First-principles data

crystal, symmetry, case, experimental value, theory, remark, result
Cu2MgIn2S5, Cm, neutral S-site vacancy (V_{S}), -, r2SCAN+rVV10, -, change of the net moment by a vacancy 0.00 μB
Ag16PdSn7Te16Se8, Pm, -, -, r2SCAN+rVV10, -, density 6.09 g/cm³; energy above competing phases 88 meV/atom; cohesive energy 3.07 eV/atom; states at Fermi level 0.11 per eV per atom
NaLi2AsO4, Pmn21, (010) surface, -, r2SCAN+rVV10, -, semilocal electron affinity 1.85 eV; semilocal ionisation energy 6.76 eV
AgGaP2Se6, Pbca, -, volume 25.56 Å³/atom (diffraction), r2SCAN+rVV10, -, volume 26 Å³ per atom
Zn8In7BP8S8 (-412), P1, -, -, DFT-r2SCAN, may be polar, surface energy 0.7 J/m²
Ba8SrCa7Mo8F56, P1, -, -, r2SCAN+U, -, computed band gap 4.9 eV
ZnIn7Ga24N32 (110), P-43m, -, -, DFT-r2SCAN, -, surface energy 1.8 J/m²
MgMn2O(PO4)2, Pnma, -, -, r2SCAN+U, the magnetic order is undecided, magnetic moment 0.6 μB per atom
Ba3Sc2O6, I4/mmm, -, -, optB86b-vdW, -, volume 17 Å³ per atom
Ta3SiC2, P63/mmc, interstitial Ne, -, DFT-r2SCAN, -, volume that one added Ne atom takes up 11.2 Å³; change of the cell's net moment with one Ne atom added 0.00 μB
Zn5SeS4, I-4m2, neutral Zn-site vacancy (V_{Zn}), -, r2SCAN+rVV10, -, change of the net moment by a vacancy 0.00 μB
ScS (10-10), P6_3/mmc, -, -, DFT-r2SCAN, -, surface energy 1.0 J/m²
Li4MnW3O12, P1, "neutral O-site vacancy (V_{O}), under oxygen-rich conditions", -, r2SCAN+U, -, formation energy 4.7 eV
Sn(SCN)F, Pnma, interstitial Cu, -, "the study of a defect (r2SCAN+rVV10, against HSE06's band edges)", -, "defect's formation energy in mid-gap, under the growth that favours it 1.57 eV; interstitial's formation energy in mid-gap, from its element 1.27 eV"
A15 Nb3Ga, Pm-3n, -, -, DFT-r2SCAN, -, mean energy of a set of vacancies 1.71 eV
AsTeS2, P1, -, -, DFT-HSE06, -, computed band gap 2.4 eV
MnFe4Ga, P-1, (01-1) surface, -, DFT-r2SCAN, -, surface energy 1.9 J/m²
CaPdF6, R-3, -, -, DFT-HSE06, -, computed band gap 4.5 eV
L12 Zr3Al (100), -, -, -, "the study of a molecule's splitting in DFT (r2SCAN, on a path from the gas that only a learned potential relaxed)", on the Zr side of (100), barrier to splitting gaseous H2 in r2SCAN 0 eV
Ba3NbO6 (01-1), P1, -, -, DFT-r2SCAN, -, surface energy 0.5 J/m²
Ti5N4, I4/m, -, -, DFT-HSE06, -, computed band gap 0.0 eV
TbAlGe2O7, P2_1/c, -, -, r2SCAN+rVV10, 4f moments left out, magnetic moment 0.0 μB per atom
Be7Al8ReSi8N24, P1, -, -, DFT-r2SCAN, -, formation energy -1.3 eV per atom
Na3NbO4 (241), C2/m, -, -, r2SCAN+rVV10, -, surface energy 1.0 J/m²
Pd5Se (21-1), C2/m, -, -, DFT-r2SCAN, -, work function 5.0 eV
Pb2Mn3O8, R-3m, -, -, DFT-HSE06, -, computed least direct gap 2.93 eV
AgCuCdGeSe4, I-4, elements: metals, -, r2SCAN+rVV10, -, energy of the cheapest swap of two unlike atoms 0.22 eV
GaSiO3, I4_1/a, -, -, DFT-r2SCAN, -, hole self-trapping energy 1.31 eV; depth of the self-trapped hole's level 3.02 eV; depth of the level of a hole self-trapped on O 0.00 eV
Sr2MgP2, Cmc2_1, -, -, "the study of doping limits (r2SCAN+rVV10, against HSE06's band edges)", -, n-type doping limit below the conduction-band bottom -0.24 eV; p-type doping limit above the valence-band top 0.12 eV; higher doping limit 0.12 eV
Tb2MgGa2, P4/mbm, -, -, DFT-r2SCAN, -, volume 23 Å³ per atom
Sc2PdAl8 (113), P4/mmm, -, -, DFT (LDA), -, work function 4.6 eV
Al7BN8, Cm, Cl in an interstitial position (Cl_{i}), -, "r2SCAN, against HSE06's band edges", -, "defect's donor level, below the conduction-band bottom 2.66 eV; defect's acceptor level, above the valence-band top 2.43 eV; defect's deepest level, from the nearer band edge 2.43 eV"